Computed values

| Crystal | Symmetry | expt. | Theory | Remark | Result |
|---|---|---|---|---|---|
| perovskite YTiO<sub>3</sub> | - | band gap 1.0 eV (orthorhombic perovskite, Mott gap) | HSE06 | - | computed band gap 2.13 eV |
| monoclinic Pb<sub>2</sub>Nb<sub>2</sub>O<sub>3</sub>(SeO<sub>3</sub>)<sub>4</sub> | C2/c | volume 15.45 Å³/atom (293 K, diffraction) | HSE06+D3 | - | volume per atom 15.2 Å³ per atom |
| spinel Co<sub>3</sub>S<sub>4</sub> | - | - | optB88-vdW | in its own antiferromagnetic order | net spin moment 0.00 μB per atom |
| cubic Laves phase HfZn<sub>2</sub> | - | - | r2SCANh | - | Hf spin moment 0.69 μ_B |